[PBE+U] CaCo2B2O7 (R3c, #161): volume = 14.2 Å³ per atom
[LDA] Be2NiZnAl2 (Pm, #6), at 4 GPa: DOS within ~0.4 eV of EF = 0.315 states/eV per atom
[Tersoff (force field)] ordered Si0.5Ge0.5 (Pmma, #51), +5.4% shear strain between [010] and [100]: lowest optical phonon frequency at Γ (imaginary shown as negative) = 177.6 cm^-1
[GFN1-xTB (tight binding)] NiC6 (P6/mmm): lowest optical phonon frequency at Γ (imaginary shown as negative) = -93.39 cm^-1
[PBEsol] NbCoCu (Imma, #74), +1.2% uniaxial strain along [001]: magnetization M = 0.06 Bohr magnetons per atom
[PBE+D3(BJ)] CdS (cadmium sulphide) (F-43m, #216), on the lattice of CdSe: ν_VRH = 0.252, longitudinal sound velocity vl (polycrystalline) = 3.613 km s⁻¹, polycrystalline shear wave velocity = 2.079 km s⁻¹, elastic Debye temperature θD = 224.7 K [experiment: unstrained CdS (P63mc): Poisson's ratio 0.364 (isotropic average of measured elastic constants), longitudinal speed of sound 4.5 km/s (single crystal, 300 K, piezoelectrically active mode), Debye temperature 219 K; unstrained CdS (hexagonal, point group 6mm, P63mc): transverse speed of sound 1800 m/s (single crystal, shear mode)]
[PBEsol] Al3N2P (P3m1, #156): formation energy = -0.90 eV atom⁻¹
[PET-OMAD-S (machine-learned potential)] W (Im-3m): Voigt–Reuss–Hill shear modulus = 118.9 GPa, Hill Young's modulus EH = 314.4 GPa, elastic tensor component C11 = 439.1 GPa, elastic tensor component C12 = 222.5 GPa, elastic tensor component C44 = 126.6 GPa, ν_VRH = 0.322 [experiment: shear modulus 150 GPa, Young's modulus 411 GPa (fiber), C11 522.39 GPa (cubic, single crystal, 297 K), C12 198 GPa (bcc, single crystal, 298 K), C44 151.4 GPa (cubic, single crystal, 293 K), Poisson's ratio 0.284 (bcc, 293 K)]
[PBEsol] MoTe4Br, sheet: length of lattice vector a = 6.768 Å, b-axis lattice constant = 15.71 Å, mean nearest-neighbour distance = 2.749 Å, geometric thickness (center to center of the outermost atoms) = 4.544 Å, d_min(Te–first shell) = 2.694 Å, longest Te bond length in the first coordination shell = 2.934 Å
[PBE] Be (P63/mmc), -0.8% biaxial strain in the (0001) plane (remark: doubtful): lowest optical phonon frequency at Γ (imaginary shown as negative) = 494.4 cm^-1
[PBE] YLuAl2O6 (P-3m1, #164): formation energy = -3.30 eV atom⁻¹
[EAM (force field)] Fe2CoPd5 (P4/mmm, #123), +0.75% biaxial strain in the (100) plane: volume = 13.8 Å³ per atom
[HSE06@PBE] Mg3Hg3Se5S (Cm): calculated lowest direct band-gap energy E_dir = 1.123 eV
[PBE+U] MnI3O9 (P21, #4): length of lattice vector a = 9.172 Å, b-axis lattice constant = 5.425 Å, c-axis length = 9.322 Å, lattice angle β of the conventional cell = 117.6 °
[PET-OMat-S (machine-learned potential)] AgCrTe2 (P-3m1, #164): lowest optical phonon frequency at Γ (imaginary shown as negative) = 58.12 cm^-1
[MACE-MPA-0 (machine-learned potential)] InGa2P3 (I-4m2), +6.75% shear strain between [100] and [001]: strain energy = 15.09 meV/atom, shear stress σs = 3.144 GPa
[r²SCAN+D3(BJ)] ordered Hf0.5Zr0.5TaTe4 (P2/m, #10), +2.4% uniaxial strain along [010], other dimensions held: calculated band gap = 0.00 eV
[vdW-DF-C09] NiCu (Cmmm) (remark: doubtful: it includes the strain energy of another functional's geometry): relative energy E_rel vs. the CuPt-type polymorph = 49.57 meV/atom
[PBE+SOC] L10 PtPd: DOS within ~0.2 eV of EF = 1.656 states/eV per atom, mean Fermi velocity ⟨vF⟩ = 3.086 10⁵ m/s
[GW (G₀W₀@PBE)] B4 magnesium oxide, at 4.5 GPa: calculated band gap = 5.89 eV [experiment: MgO (NaCl type, Fm-3m) at ambient pressure: band gap 8.0 eV]
[PBEsol] GaSe (gallium selenide), two-dimensional structure, +1.6% uniaxial strain along a shortest lattice vector: calculated band gap = 1.95 eV
[LDA] Hf3Nb3C4 (P3m1, #156): DOS within ~0.2 eV of EF = 0.568 states/eV per atom
[SevenNet-l3i5 (machine-learned potential)] Nb4CN3 (Pm-3m, #221): volume = 11.1 Å³ per atom
[LDA] ZrW2TiSi4 (Pmm2), -0.5% biaxial strain in the (100) plane: longest Zr bond length in the first coordination shell = 2.989 Å, relative change in the (100) interplanar spacing = 0.488 %
[LDA] Li5InN2Te (P4/mmm): CBM effective mass = 0.22 m₀
[PET-OMat-S (machine-learned potential)] ordered Ge0.5Si0.5O2 (C2, #5), -1% uniaxial strain along [001]: volume = 16.2 Å³ per atom
[PBE] Zr3Si2 (P4/mbm): DOS within ~0.2 eV of EF = 0.769 states/eV per atom
[PBEsol] ZnCdAl (P4mm, #99), -2% uniaxial strain along [110]: length of lattice vector a = 2.890 Å, c-axis length = 6.427 Å, mass density = 6.336 g/cc, mean nearest-neighbour distance = 2.670 Å, d_min(Zn–first shell) = 2.677 Å, longest Zn bond length in the first coordination shell = 2.890 Å
[mBJ] ordered Sn0.5Ge0.25Si0.25O2 (Pmmm, #47): CBM effective mass = 0.31 m₀
[PET-OMat-S (machine-learned potential)] ordered In0.6Ga0.2Al0.2Sb (P1, #1), P1 order with 40% unlike pairs: formation energy = -0.12 eV atom⁻¹
[HSEsol] NiGeSe2 (P4mm, #99), on the lattice of PbGeSe2: maximum site-projected spin moment = 0.849 μB
[PET-OMat-S+D3(BJ) (machine-learned potential)] Hg7S5Se2 (R3m, #160): formation energy = -0.18 eV atom⁻¹